- Sc3NiAl3Si2 (P-62m, No. 189): rSCAN (remark: doubtful: it includes the strain energy of another functional's geometry) heat of formation -0.80 eV atom⁻¹
- NiZnAl4 (I41/amd): BEEF-vdW heat of formation -0.21 eV atom⁻¹
- CaSnTe2 (R-3m, No. 166): DFT-PBEsol heat of formation -0.92 eV atom⁻¹
- CuAlSn2O6 (R3, No. 146): vdW-DF-cx (remark: doubtful: it includes the strain energy of another functional's geometry) heat of formation -1.77 eV atom⁻¹
- CuInSn (P4/nmm, No. 129): DFT-PBEsol heat of formation -0.03 eV atom⁻¹
- AgCuHgPbSe4 (I-4, No. 82): DFT (LDA) (remark: doubtful: it includes the strain energy of another functional's geometry) heat of formation -0.09 eV atom⁻¹
- Na2O (Pnma): RPA@r²SCAN heat of formation -1.38 eV atom⁻¹; vs experimental value: Na2O (Fm-3m): formation enthalpy -414.22 kJ/mol, or -1.431 eV/atom (298.15 K)
- ZnAl2SeTe3 (P1): vdW-DF-C09 heat of formation -0.50 eV atom⁻¹
- xenotime-type lutetium phosphate: vdW-DF heat of formation -3.01 eV atom⁻¹; vs experimental value: formation enthalpy -3.378 eV/atom (powder, 298.15 K, oxide-melt solution calorimetry)
- ScTa2Al4 (I4/mmm, No. 139): r²SCAN+SOC heat of formation -0.40 eV atom⁻¹
- CaLa2Ir (R3m, No. 160): DFT-r2SCAN heat of formation -0.49 eV atom⁻¹
- Ta4Ga2CN (P-3m1, No. 164): DFT-r2SCAN heat of formation -0.64 eV atom⁻¹